Simulation summary

HSE06 predicts that Cu3TeS3Cl (space group R3m) (+4.5% shear strain between [1-100] and [11-20]) has a theoretical band gap of 1.6 eV.

LDA gives monoclinic FeCo2Ni3 (space group P2/m) (+1.5% biaxial strain in the (001) plane) a volume of 10 Å³/atom.

PBEsol gives trigonal InGa3P3As (space group P3m1) a lattice constant a of 3.948 Å, a lattice constant c of 13.05 Å, a density of 4.637 g/cm³ and a mean distance to the nearest neighbour of 2.394 Å.

r2SCAN gives Al3B5N8 (space group Cm) (+1% uniaxial strain along [100]) a volume of 8 Å³/atom.

PBE+D3(BJ) gives tetragonal ordered AuBr0.5Cl0.5 (space group I41md) a static permittivity of 6.

MACE-MPA-0 (machine-learned potential) predicts that tetragonal Ca3Hf3Al2C2 (space group P-4m2) has a volume of 20 Å³/atom.

MACE-MPA-0 (machine-learned potential) predicts that trigonal InGa2N3 (space group P3m1) has a volume of 13 Å³/atom.

In the lab, Mg0.25Zn0.75O (alloy, P63mc) shows a band gap of 3.83 eV (film, optical absorption). HSE06@PBE predicts that monoclinic ordered Mg0.25Zn0.75O (space group Cm) (-1% uniaxial strain along [001]) has a theoretical band gap of 3.1 eV.

LDA predicts that tetragonal LiInO2 (space group P4/nmm) has a bulk modulus of 118 GPa.

PBEsol predicts that Sc3AlN4 (space group Cmmm) (+0.8% biaxial strain in the (001) plane) has a lowest optical phonon at the zone centre (negative if imaginary) of 166.2 cm⁻¹.

revPBE predicts that tetragonal LuBiAl2O6 (space group P4/mmm) (at 7.5 GPa) has a theoretical band gap of 2.9 eV.

PBEsol gives TiNbSi4 (space group F222) (-0.75% uniaxial strain along [001]) a volume of 14 Å³/atom.

PET-MAD-S 1.6 (machine-learned potential) predicts that trigonal ordered Si1.5Ge0.5C (space group P3m1) has an energy of formation of 0.2 eV/atom.

PBEsol gives cubic Cs2SnBr6 a theoretical smallest direct gap of 1.263 eV.

PBEsol gives Ru4GeSi (space group P-6m2) (at 6 GPa) a change in volume of -2.237 %.

BLYP predicts that orthorhombic NbCr2Si6 (space group C222) (remark: doubtful: it includes the strain energy of another functional's geometry) has an energy of formation of 0.0 eV/atom.

SevenNet-0 (machine-learned potential) predicts that triclinic Li3Te4TaO12 (space group P1) (-2.25% biaxial strain in the (001) plane, other dimensions held) has an energy relative to the unstrained cell of 2.541 meV/atom and a mean in-plane stress, positive in tension of -1.307 GPa.

PBEsol gives monoclinic Rb2Au2I5Cl (space group Cm) (-1% biaxial strain in the (100) plane) a volume of 37 Å³/atom.

GFN1-xTB (tight binding) predicts that rhombohedral ordered GaP0.25As0.75 (space group R3m) (+1% biaxial strain in the (0001) plane) has a volume of 24 Å³/atom.

PBEsol predicts that Mn2CoAuGe2 (space group P-6m2) (remark: not the ground state) has a net moment of 1.1 μB/atom.

HSEsol predicts that rhombohedral InSbNi2O6 (space group R3) has a theoretical band gap of 2.5 eV.

PBE predicts that a 2D form of TiSTe has a lattice constant a of 3.595 Å, a mean distance to the nearest neighbour of 2.540 Å, a height between the outermost atoms of 3.113 Å, a shortest distance from Ti to its first shell of neighbours of 2.404 Å and a longest distance from Ti to its first shell of neighbours of 2.404 Å.

PBEsol gives a sheet of WMoO6 (remark: doubtful) a mean distance to the nearest neighbour of 1.767 Å, a shortest distance from W to its first shell of neighbours of 1.684 Å and a longest distance from W to its first shell of neighbours of 2.035 Å.

PET-OMAD-S (machine-learned potential) predicts that tetragonal LuInAl2As4 (space group P4/mmm) has an energy of formation of -0.4 eV/atom.

PBE gives monoclinic MgAl5 (space group P2/m) a density of 2.534 g/cm³, a mean distance to the nearest neighbour of 2.861 Å, a lattice constant a of 5.064 Å, a lattice constant b of 2.892 Å, a lattice constant c of 7.124 Å and a β of the conventional cell of 90.63 °.

PBE predicts that rhombohedral Cs4V2Ga7 (space group R-3m) has an energy of formation of 0.2 eV/atom.

CHGNet 0.3.0 (machine-learned potential) gives C2Si (space group P3m1) (-2.4% biaxial strain in the (0001) plane) a volume of 8 Å³/atom.

PBEsol predicts that hexagonal KSnPBr2 (space group P-6m2) has an energy of formation of -0.7 eV/atom.

r2SCAN gives rhombohedral InAlO3 (space group R32) (R32 order with 12% unlike pairs) (remark: doubtful: it includes the strain energy of another functional's geometry) an energy relative to the R32 order with 75% unlike pairs of 8.339 meV/atom.

PBEsol predicts that tetragonal LaIrSi3 (space group I4mm) (remark: without LO-TO splitting) has a top optical phonon of 385 cm-1.

PBE+U gives orthorhombic Fe3PbSeO8 (space group Fdd2) a net moment of 0.3 μB/atom.

LDA gives cubic Au3Si (space group Fm-3m) a theoretical band gap of 0.0 eV.